Task: estimate the PBE+D2 result for a sheet of 3R-MoSe2 (R3m) (2 layers).
Answer: calculated Eg 1.20 eV
Experiment gives MoSe2 (3-layer polytype, R3m) an optical gap of 1.4 eV (nanostructure, 2 layers, 4 K, photoluminescence).

Q: What does PW91 give for CdAlGaS4 (I-4)?
A: The calculated Eg is 2.51 eV.

Q: What does HSE06 give for ScInGe2O7 (#5)?
A: The calculated Eg is 4.46 eV.

Q: What does PBEsol give for a (11-20) film of SrSi2 (about 10 Å thick)?
A: The calculated Eg is 0.00 eV.

Task: estimate the rev-vdW-DF2 result for AsP (#160).
Answer: calculated Eg 0.00 eV
When AsP (alloy, Cmce) is measured, the band gap is 0.23 eV (FTIR absorption).

Task: estimate the r2SCAN result for an atomically thin sheet of Al4TeSeSO.
Answer: calculated Eg 0.72 eV

Q: What does PBEsol give for the (11-20) surface of YAlO3 (R-3c) (7.9 Å film)?
A: The calculated Eg is 4.02 eV.

Task: estimate the PBE+D3(BJ) result for LiCuIn2Te4 (#82).
Answer: calculated Eg 0.58 eV

Task: estimate the r2SCAN result for the (111) surface of Ru (Fm-3m) (6.6 Å film).
Answer: calculated Eg 0.00 eV
In the lab, bulk Ru (phase not stated) shows a band gap of 0 eV (a metal, no gap).

Task: estimate the PBE0@PBE result for magnesium silicon nitride (MgSiN2) (#156).
Answer: calculated Eg 3.56 eV
In the lab, MgSiN2 (Pna21) shows a band gap of 5.6 eV (X-ray emission and absorption).

Task: estimate the PBE result for the CoAuSe4 (010) surface (#14) (9.0 Å film).
Answer: calculated Eg 0.00 eV

Q: What does HSE06 give for GaAl3As3Bi (#160)?
A: The calculated Eg is 0.18 eV.

Q: What does LDA give for MoTaO4 (P-421m)?
A: The calculated Eg is 0.00 eV.

Task: estimate the HSE06@PBE result for ordered Ga0.2Al0.8P (#44).
Answer: calculated Eg 2.28 eV

Q: What does HSE06@PBE give for YZnAsO (P4/nmm)?
A: The calculated Eg is 1.90 eV.
Measurements on it find a band gap of 1.9 eV (optical).

Q: What does PBEsol0 give for the ordered Ga0.2Al0.8P0.2As0.8 (11-20) surface (#160) (4.0 Å film)?
A: The calculated Eg is 3.25 eV.

Task: estimate the r2SCAN result for Zr6NiTe2 (#189).
Answer: calculated Eg 0.00 eV

Q: What does PBE+D3(BJ) give for trigonal selenium?
A: The calculated Eg is 0.42 eV.
Measurements on Se (P3221) find a band gap of 1.8 eV (0 K).

Q: What does r2SCAN give for the (11-20) surface of β-NaS (P63/mmc) (11.2 Å film)?
A: The calculated Eg is 1.59 eV.

Task: estimate the HSE06@PBE result for the ordered SrSe0.5S0.5 (110) surface (#123) (12.4 Å film).
Answer: calculated Eg 3.43 eV

Task: estimate the HSE06@PBE result for rock salt sodium bromide.
Answer: calculated Eg 5.34 eV
Experiment gives NaBr (Fm-3m) a band gap of 7.5 eV (rock-salt, approximate).

Q: What does PBEsol give for the (100) surface of In3AsSb2 (I-4m2) (9.0 Å film)?
A: The calculated Eg is 0.60 eV.

Q: What does PBEsol give for KF (Fm-3m)?
A: The calculated Eg is 5.87 eV.
Experiment gives it a band gap of 10.8 eV (rock salt, mostly low-temperature values).

Task: estimate the PBE0@PBE result for Ga3As2Sb (#44).
Answer: calculated Eg 1.33 eV